Computed values

When HfTiNi2Ge4 in P4mm is calculated with DFT-r2SCAN, the density of states N(E) averaged over approximately E_F ± 0.4 eV is 0.639 states/eV per atom. We ran MS2 on Ag_W in tungsten(VI) oxide in No. 221 (1-in-8 replacement) and found that its substitution energy E_sub is 12.59 eV. When the (11-20) facet of HgZn2S2Se in No. 160 (5.9 Å thick film) is calculated with DFT-HSE06, the average nearest-neighbor distance is 2.355 Å, the geometric slab thickness excluding atomic radii is 4.746 Å and the minimum nearest-neighbour distance is 2.268 Å. We ran WC on N substituting for O in CaCu6O8 in Fm-3m (1 in 32) and found that its density of states N(E) averaged over approximately E_F ± 0.4 eV is 0.486 states/eV per atom. When the (110) surface of Hf3ZrFe4 in P4/mmm (11.0 Å film) is calculated with DFT-PBEsol, the surface energy is 2.45 J m-2. When the (11-20) facet of Hf2CSb in No. 166 (6.8 Å thick film) is calculated with rev-vdW-DF2, the work function Φ is 4.20 eV. We ran DFT-r2SCAN on Rh3Pd in I4/mmm and found that its lattice parameter a is 3.827 Å and its cell parameter along the c axis is 7.672 Å. When the (10-10) surface of Nb2RuAl3 in P63/mmc (13.4 Å film) is calculated with MGGAC, the density of states N(E) averaged over approximately E_F ± 0.2 eV is 0.607 states/eV per atom. Experiment gives undoped Bi4Si3O12 (I-43d) an optical gap of 4.35 eV (single crystal, transmission cut-off wavelength). We ran DFT-r2SCAN on Sc_Bi in eulytine (bismuth orthosilicate) (1-in-8 replacement) and found that its calculated largest E_g near the Fermi energy is 4.333 eV and its calculated E_gap (HOMO-LUMO) is 4.333 eV. We ran PET-OMat-S (machine-learned potential) on Au_Pt in Fe6CoPt in No. 47 (1-in-4 replacement) and found that its substitution energy E_sub is 1.07 eV. When ScMnFe2C in No. 123 is calculated with v2-sregTM, the density of states N(E) averaged over approximately E_F ± 0.4 eV is 0.486 states/eV per atom and the largest on-site spin moment is 2.062 Bohr magnetons. When a neutral Ca vacancy in CaMgPO4F in C2/c (32-atom cell) is calculated with DFT-r2SCAN, the mean radial displacement of the defect's first coordination shell (positive outward) is 0.114 Å and the largest displacement magnitude among host-lattice atoms is 0.266 Å. When ordered LaZnAl0.5In0.5 in No. 8 is calculated with MACE-MPA-0 (machine-learned potential), the average volume per atom is 24.6 Å³/atom. We ran DFT (LDA) on Ni2PtAuBi6 in No. 6 and found that its average volume per atom is 23.1 Å³/atom. When the (10-10) facet of ScCuIn in No. 189 (6.3 Å thick film) is calculated with DFT (LDA), the density of states N(E) averaged over approximately E_F ± 0.2 eV is 0.990 states/eV per atom. When the (10-11) facet of Nb2Mo3 in No. 166 (11.2 Å thick film) is calculated with rMS-RPBEl (remark: doubtful: it includes the strain energy of another functional's geometry), the surface energy is 3.13 J m-2.